At the DFT (r2SCAN) level, B2S4Zn in P2_1, monoclinic shows a computed E_gap of 2.44 eV.

According to HSE06+D3, Cd2Ga2S5 in C2 has a computed E_gap of 2.97 eV.

According to DD-r²SCANH with spin-orbit coupling, HfO3Sn in R-3, rhombohedral has a computed E_gap of 3.75 eV.

According to hybrid DFT (HSE06), Ba3N2O12Si6 in P-3, trigonal has a computed E_gap of 6.35 eV. When Ba3N2O12Si6 (P-3) is measured, the optical gap is 5.25 eV (powder, Tauc plot with exponent 1/2, diffuse reflectance).

According to r²SCAN+rVV10, Ce2H2N6Th3 in R-3m, rhombohedral has a computed E_gap of 1.22 eV.

At the r²SCAN+rVV10 level, Cl3LiMg in P2_1/m, monoclinic shows a computed E_gap of 6.32 eV.

According to hybrid DFT (HSE06), corundum-type In2O3 in R-3c has a computed E_gap of 2.74 eV. In the lab, it shows a band gap of 3.0 eV (corundum type, approximate).

At the an optimally tuned hybrid with spin-orbit coupling level, InK2NaO3 in Cmme, orthorhombic shows a computed E_gap of 4.25 eV.

According to DFT (PBE), CsOsSn4 in I4/mcm, tetragonal has a computed E_gap of 0.00 eV.

At the DFT (r2SCAN) level, CaIO2Sb in P2_1/m, monoclinic shows a computed E_gap of 3.01 eV.

At the DFT (r2SCAN) level, LaRh3Ge in P4mm shows a computed E_gap of 0.00 eV.

At the hybrid DFT (HSE06) level, H2N2Th in Pnma, orthorhombic shows a computed E_gap of 3.77 eV.

At the hybrid DFT (HSE06) level, CHgTa2 in P6_3/mmc, hexagonal shows a computed E_gap of 0.00 eV.

According to DFT (r2SCAN), BeCu4Lu in R3m, rhombohedral has a computed E_gap of 0.00 eV.

According to hybrid DFT (HSE06), RhTaTe2 in P3m1, trigonal has a computed E_gap of 0.78 eV.

According to hybrid DFT (HSE06), La2ZnTiO6 in Fm-3m has a computed E_gap of 3.96 eV. When La2ZnTiO6 (P21/c) is measured, the band gap is 3.9 eV (powder, diffuse reflectance).